Within PBEsol, copper niobium oxide (CuNb3O8) [P21/c] is found to have a calculated band gap of 0.78 eV. When it is measured, the band gap is 1.27 eV (powder, optical absorption edge). LaVI5O16 [P21/c] was studied in BLYP, where its calculated band gap equals 1.14 eV. Within B3LYP, Fe2(SeO3)3 [P63/m] is found to have a calculated band gap of 3.65 eV. monoclinic HfO2 (at the r2SCAN geometry) was studied in G0W0@r²SCAN, where its calculated band gap equals 6.25 eV. Experiment gives it a band gap of 5.8 eV (monoclinic).